DFT results

GGA-PBEsol predicts that chalcopyrite CuInSe₂ (space group I-42d) (under biaxial strain of -1.5% in the (001) plane) has a strain along the (001) plane normal of 1.985 %.
PET-OMat-S (machine-learned potential) predicts that Ba2SbTaS6 (space group R-3) (remark: without LO-TO splitting) has a highest phonon wavenumber at q = 0 (without LO–TO splitting) of 384 cm-1.
MACE-MPA-0+D3(BJ) (machine-learned potential) predicts that Bi2Ru2O7 (space group Fd-3m) (-0.5% biaxial strain in the (110) plane) has a volume of 12.6 A^3/atom.
r2SCAN meta-GGA predicts that rhombohedral Mn₃SnAs (space group R-3m) (remark: not the ground state; doubtful: it includes the strain energy of another functional's geometry) has a formation energy per atom of 0.16 eV atom⁻¹.
PET-OMat-S+D3(BJ) (machine-learned potential) predicts that trigonal In₂AlSbAs₂ (space group P3m1) (under biaxial strain of -1.6% in the (0001) plane) has a volume of 27.9 A^3/atom.
r2SCAN meta-GGA gives orthorhombic TaNbO₅ (space group Pmc2₁) a calculated lowest direct bandgap of 3.185 eV.
DFT-LDA gives hexagonal SbI₃ (space group P6₃) (remark: doubtful) a lowest Γ-point phonon frequency excluding acoustic modes (imaginary reported as negative) of 15.95 cm-1.
rev-vdW-DF2 gives W4Ti (space group R-3m) a volume of 15.8 A^3/atom.
r2SCAN meta-GGA predicts that monoclinic InSc₃O₆ (space group Pm) (under 4 GPa) has a calculated band gap of 3.40 eV.
GFN1-xTB (tight binding) gives anti-CdI2-type Ti₂O (space group P-3m1) (under biaxial strain of +0.5% in the (0001) plane) a mean density of states in a window of roughly ±0.2 eV centred on EF of 2.056 states/eV per atom, an avg. Fermi velocity vF of 0.816 10⁵ m/s, a strain energy of 0.636 meV atom⁻¹ and a mean in-plane stress σ∥ (positive = tensile) of 1.263 GPa.
GW (G₀W₀@LDA) gives YSeH (space group P-6m2) (+1.5% biaxial strain in the (0001) plane, other dimensions held) a calculated band gap of 2.16 eV.
GLLB-SC gives tetragonal ordered Ge₀.₅Si₂.₅N₄ (space group I-4) a calculated band gap of 5.58 eV.
GGA-PBEsol gives RbZn4As3 (space group P4/mmm) a shear modulus (VRH average) of 19.79 GPa, a Hill Young's modulus EH of 50.51 GPa, an elastic stiffness coefficient c11 of 92.17 GPa, an elastic stiffness coefficient c12 of 17.46 GPa, an elastic stiffness coefficient c13 of 19.85 GPa and an elastic stiffness coefficient c33 of 51.39 GPa.
GGA-PBEsol predicts that SiC3 (space group P-4m2) (+4.5% biaxial strain in the (001) plane) (remark: without LO-TO splitting) has a highest phonon wavenumber at q = 0 (without LO–TO splitting) of 1002 cm-1.
GGA-PBE predicts that CdZnS2 (space group P3m1) (+0.75% uniaxial strain along [1-100]) (remark: doubtful) has an orientationally averaged electronic relative permittivity εr,∞ of 6.035 and a static refractive index n(0) averaged over directions of 2.457.
AM05 predicts that monoclinic Ti₂SiO₆ (space group C2) (ε_[001] = -2%, uniaxial) has a calculated lowest direct bandgap of 3.578 eV.
HSE06 hybrid DFT predicts that In2PAs (space group Cm) has a calculated band gap of 0.60 eV.
GGA-PBEsol gives monoclinic TiIrPd₂Si₄ (space group Pm) (under biaxial strain of -2% in the (001) plane) a maximum distance from Ti to its first-shell neighbors of 2.465 Å and a strain along the (001) plane normal of 2.469 %.
GGA-PBEsol predicts that bcc Ta has a volume of 17.7 A^3/atom. In the lab, it shows a volume of 18.01 Å³/atom (diffraction).
HSE06@PBE predicts that Al4P3As (space group Pmm2) has a calculated band gap of 2.01 eV.
HSE03 predicts that monoclinic ordered AlP₀.₂₅As₀.₇₅ (space group Cm) (lattice parameters set to Ga₄PAs₃ values) has a calculated band gap of 1.97 eV.
HSE06@PBE gives BaFCl (space group P4/nmm) (+2.25% biaxial strain in the (001) plane) a calculated lowest direct bandgap of 6.925 eV.
AM05 gives CeCu2Ge2 (space group I4/mmm) a magnetic moment per atom of 0.08 μB/atom.
PBE+D3(BJ) predicts that monoclinic InTe (space group C2/m) (under biaxial strain of -4.5% in the (001) plane) has an a-axis lattice constant of 11.84 Å, a b-axis length of 4.253 Å, a lattice constant c of 5.242 Å, a volumetric mass density of 6.471 g cm⁻³, a nearest-neighbor distance averaged over all atoms of 2.829 Å and a shortest Te–X distance (X in the first shell) of 2.870 Å. When unstrained InTe (tetragonal, I4/mcm) is measured, the density is 6.29 g/cm³.